Simulation summary

6R-calcium disilicide, Sr substituting for Ca (SrCa), site fraction 1/8 by SevenNet-0 (machine-learned potential) → substitutional energy 0.1 eV
Ti6Ga2O (Fm-3m), (111) surface, 13.9 Å film by SG4 (remark: doubtful: it includes the strain energy of another functional's geometry) → surface energy γ 2.5 J/m^2
Ba2LaRuO6 (P-1, No. 2), Co substituting for Ru (CoRu), site fraction 1/4 by DFT-HSE06 (remark: not the ground state; doubtful: it includes the strain energy of another functional's geometry) → substitutional energy 2.5 eV
InGa4Al2N7 (Cm, No. 8), neutral Ga antisite on the Al site (GaAl) (site 1 of 2), vs. pure elements, 42 atoms/cell by WC (remark: doubtful: it includes the strain energy of another functional's geometry) → energy of formation 1.8 eV
Hf4Ti2OsRu (P4/mmm) by WC → near-Fermi-level density of states (DOS, window half-width ≈ 0.4 eV) 1.151 states/eV per atom
(110) ordered LaAs0.5Sb0.5 surface (P4/mmm, No. 123), film thickness 18.9 Å by TASK → ionization energy 3.7 eV
Ru5Pt7 (Cm) by BEEF-vdW → near-Fermi-level density of states (DOS, window half-width ≈ 0.4 eV) 1.084 states/eV per atom
ordered W0.5Mo0.5CuAl4 (P312, No. 149), neutral missing Cu atom (VCu) (next to 9 Al and 3 Mo), periodic cell with 36 atoms by DFT-r2SCAN → near-Fermi-level density of states (DOS, window half-width ≈ 0.4 eV) 0.551 states/eV per atom
kagome-staircase nickel orthovanadate, N substituting for O (N_O) (site 2 of 3), site fraction 1/16 by DFT-HSE06 → theoretical widest gap in the density of states around E_F 1.290 eV, theoretical E_LUMO − E_HOMO 1.212 eV, total spin magnetic moment of the cell 11 μ_B, largest local magnetic moment (spin contribution) 1.699 μ_B; vs experiment: undoped Ni3V2O8 (Kagome staircase, commensurate antiferromagnetic state, Cmce): band gap 2.35 eV (single crystal, 1.6 K, optical absorption)
LaPdMnGe2 (I-4m2, No. 119), neutral missing Pd atom (VPd), vs. pure elements, 25 atoms/cell by DFT-PBEsol → energy of formation 2.0 eV
cubic lanthanum oxide, Na substituting for La (NaLa) (site 1 of 2), site fraction 1/16 by DFT-r2SCAN → total spin magnetic moment of the cell 2 μ_B, largest local magnetic moment (spin contribution) 0.144 μ_B
Bi2Sb2Ga2Te9, ultrathin sheet by DFT-HSE06 → ionization energy 5.4 eV
Ta3MoN2 (P3m1, No. 156), P substituting for N (PN) (next to 6 Ta), site fraction 1/8 by r2SCAN+SOC → near-Fermi-level density of states (DOS, window half-width ≈ 0.4 eV) 0.518 states/eV per atom
(100) Sc2Cu2Zn3 surface (C2/m, No. 12), film thickness 8.3 Å by DFT-HSE06 → E_vac − E_F 3.3 eV
ordered Y3As0.5Sb0.5Bi2 (C2, No. 5) by SevenNet-l3i5 (machine-learned potential) → polycrystalline shear wave velocity 1.853 km s⁻¹, θ_D from the mean sound velocity 197.6 K
ordered CdSe0.25Te0.25S0.5 (Amm2, No. 38) by DFT-r2SCAN → formation energy -0.7 eV/atom